[MEAM (force field)] Ti [P6/mmm], at 6 GPa: average volume per atom = 16.9 Å³ per atom; vs measured: Ti (P63/mmc) at ambient pressure: volume 17.64 Å³/atom (diffraction)
[GGA-PBE] α-germanium telluride: average volume per atom = 29.4 Å³ per atom; vs measured: GeTe (Fm-3m): volume 27.27 Å³/atom (diffraction)
[PBE+D3(BJ)] 1T-SnSSe: average volume per atom = 24.0 Å³ per atom
[SCAN] NbAs [P63/mmc]: average volume per atom = 17.7 Å³ per atom; vs measured: NbAs (I41md): volume 17.39 Å³/atom (diffraction)
[RPBE] perovskite potassium vanadium trifluoride (remark: not the ground state): average volume per atom = 15.6 Å³ per atom; vs measured: volume 14.10 Å³/atom (diffraction)
[PW91] rhombohedral cesium hexafluorobromate [No. 148]: average volume per atom = 18.8 Å³ per atom; vs measured: volume 17.48 Å³/atom (diffraction)
[r2SCAN meta-GGA] Ti2CS [P63/mmc], +1% biaxial strain in the (0001) plane: average volume per atom = 12.6 Å³ per atom; vs measured: unstrained Ti2CS (P63/mmc): volume 12.49 Å³/atom (diffraction)
[GGA-PBEsol] galena (lead sulfide) [No. 225], starting from the Pmmn structure: average volume per atom = 25.6 Å³ per atom; vs measured: volume 25.91 Å³/atom (150 K, diffraction)
[EAM (force field)] orthorhombic PtAg₃ [No. 47]: average volume per atom = 16.0 Å³ per atom
[PET-OMAD-S (machine-learned potential)] Heusler ZrNi₂Ga: average volume per atom = 13.7 Å³ per atom; vs measured: volume 14.21 Å³/atom (diffraction)
[GGA-PBE] tetragonal ordered W₀.₅Mo₀.₅ [No. 129]: average volume per atom = 16.0 Å³ per atom
[r2SCAN meta-GGA] Ru3Mo [Pm-3m]: average volume per atom = 14.0 Å³ per atom
[AM05] Pd3Cu3Sn2 [P-6m2]: average volume per atom = 14.8 Å³ per atom
[GGA-PBEsol] TiSiC2 [P-4m2], -2% biaxial strain in the (110) plane: average volume per atom = 11.5 Å³ per atom
[PET-OMAD-S (machine-learned potential)] cubic SnPb₃Se₄ [No. 221]: average volume per atom = 27.9 Å³ per atom
[optB88-vdW] PtCuAl2 [P3m1]: average volume per atom = 15.0 Å³ per atom